DFT results

[PBE] CaSrAl7Ge (space group P4mm): cell volume per atom = 21.6 Å³ per atom
[PET-OMat-S (machine-learned potential)] Ni3Fe (space group Pmmn), +3% biaxial strain in the (001) plane: cell volume per atom = 11.4 Å³ per atom [expt.: unstrained Ni3Fe (Pm-3m): volume 11.14 Å³/atom (diffraction)]
[MACE-MPA-0+D3(BJ) (machine-learned potential)] NbTaK2O6 (space group Pm): cell volume per atom = 13.1 Å³ per atom
[LDA] LiTlI2 (space group P4/mmm): cell volume per atom = 30.6 Å³ per atom
[PBEsol] ZrHfO4 (space group Pc): cell volume per atom = 11.1 Å³ per atom
[PBE+D3(BJ)] HgZnI4 (space group P-4m2): cell volume per atom = 37.8 Å³ per atom
[PBE] Zn4CdSe5 (space group I-4m2), -2.4% equibiaxial strain in (001): cell volume per atom = 24.2 Å³ per atom
[r²SCAN] HfN (space group P63/mmc): cell volume per atom = 11.5 Å³ per atom [expt.: HfN (Fm-3m): volume 11.53 Å³/atom (diffraction)]
[PBE] MoCr2CN2 (space group Amm2), pressure: 4 GPa: cell volume per atom = 8.8 Å³ per atom
[CHGNet 0.3.0 (machine-learned potential)] NiFeMn2 (space group P2/m), +0.8% equibiaxial strain in (001): cell volume per atom = 10.8 Å³ per atom
[SevenNet-l3i5+D3(BJ) (machine-learned potential)] GaIn3Se4 (space group P3m1), +1% uniaxial deformation along [11-20]: cell volume per atom = 28.6 Å³ per atom
[PET-OMat-S (machine-learned potential)] Ca2K3SbO6 (space group Fddd): cell volume per atom = 15.4 Å³ per atom